[r²SCAN+rVV10] Cu2HgGeTe2Se2 (space group C2): shear modulus = 23 GPa, Young's modulus = 61 GPa
[r²SCAN+U] tetragonal strontium samarium cobalt oxide SrSmCoO4 (space group I4mm, tetragonal): shear modulus = 104 GPa, Young's modulus = 260 GPa
[hybrid DFT (HSE06)] tetragonal gallium vanadium oxide GaVO4 (space group I-4, tetragonal): net magnetic moment = 0.00 μB/atom
[DFT (r2SCAN)] trigonal strontium iridium oxide SrIr2O6 (space group P-31m, trigonal): formation energy = -1.40 eV/atom
[r²SCAN+rVV10] monoclinic magnesium cadmium telluride Mg2CdTe3 (space group Cc, monoclinic), temperature: 300, grain: 20: lattice thermal conductivity along c at 300 K by the Boltzmann equation in r2SCAN = 4.75 W/(m K)
[r²SCAN+rVV10] monoclinic nickel telluride Ni3Te2 (space group P21/m, monoclinic): ratio of the second-greatest to the greatest of the three principal plasma energies = 0.93, share of sunlight that a flat surface absorbs = 43 %, transmittance of daylight through a film 200 nm thick = 0.00 %, plasmonic quality −ε1/ε2 at 555 nm = 0.16, reflectance at 555 nm = 44 %, contrast of the reflectance between polarisations at 555 nm = 8 points
[DFT (r2SCAN)] Zr5Sn3N (space group P63/mcm): bulk modulus = 127 GPa
[DFT (r2SCAN)] orthorhombic FeIr5 intermetallic (space group Cmmm, orthorhombic): width of the hyperbolic range of photon energy = 0.00 eV, chroma C* = 1, lightness L* = 89.1, redness a* = 0.00, yellowness b* = 1, least plasma energy over polarisations = 4.02 eV
[r²SCAN+rVV10] rhombohedral samarium thorium nitride SmThN2(10-14) (space group R-3m, rhombohedral): surface energy = 1.33 J/m2
[DFT (r2SCAN)] cubic magnesium oxide MgO (space group F-43m, cubic): largest coupling of a longitudinal thickness vibration = 6.3 %, largest longitudinal piezoelectric strain coefficient = 5.1 pC/N, largest longitudinal piezoelectric stress coefficient = 0.90 C/m², largest transverse coefficient e31,f of a clamped film = 0.78 C/m², largest longitudinal piezoelectric voltage coefficient = 90.8 mV m/N, largest harvesting figure e31,f²/ε = 12.1 GPa
[DFT (r2SCAN)] cubic calcium rhodium phosphide CaRhP(110) (space group P213, cubic): surface energy = 1.22 J/m2
[DD-r²SCANH with spin-orbit coupling] tetragonal Hf3SiO8 (space group I-42m, tetragonal): excess of the least direct gap over the band gap by DD-r2SCANH = 0.25 eV
[DFT (r2SCAN)] BaSi2O5 (space group Cmce): formation energy = -3.02 eV/atom; vs experimental value: BaSi2O5 (Pnma): formation enthalpy = -2553.1 kJ/mol (298 K)
[r²SCAN+rVV10] monoclinic gold niobium selenide AuNb2Se6 (space group C2/m, monoclinic): density = 6.98 g/cm³, energy above competing phases = 20 meV/atom, cohesive energy = 4.42 eV/atom, states at Fermi level = 0.34 per eV per atom
[hybrid DFT (HSE06)] fergusonite GdNbO4: calculated band gap = 5.24 eV; vs experimental value: band gap = 4.93 eV (monoclinic fergusonite, powder, UV-vis diffuse reflectance)
[DFT (r2SCAN)] orthorhombic lanthanum yttrium germanide LaY2Ge4 (space group Immm, orthorhombic): volume = 23.2 Å³/atom
[r²SCAN+rVV10] Y4As3S (space group I4/mmm): shear modulus = 61 GPa, Young's modulus = 150 GPa
[DFT (r2SCAN)] Zr6RuO (space group R-3): calculated band gap = 0.00 eV
[r²SCAN+rVV10] tetragonal ordered ZnSe0.75S0.25(001) (space group I-42m, tetragonal): surface energy = 0.77 J/m2
[DFT (r2SCAN)] trigonal CdGeTeO6 (space group P312, trigonal): formation energy = -1.44 eV/atom
[r²SCAN+rVV10] tavorite LiCr(PO4)F: volume = 10.4 Å³/atom
[DFT (r2SCAN)] triclinic lithium selenide Li2Se2 (space group P-1, triclinic): net magnetic moment = 0.00 μB/atom
[r²SCAN+rVV10] tetragonal AgGa3As2Se2 (space group P-4m2, tetragonal): net magnetic moment = 0.00 μB/atom
[DFT (r2SCAN)] Ba2SrUO6 (space group P21/c): density = 6.63 g/cm³, energy above competing phases = -31 meV/atom, cohesive energy = 6.18 eV/atom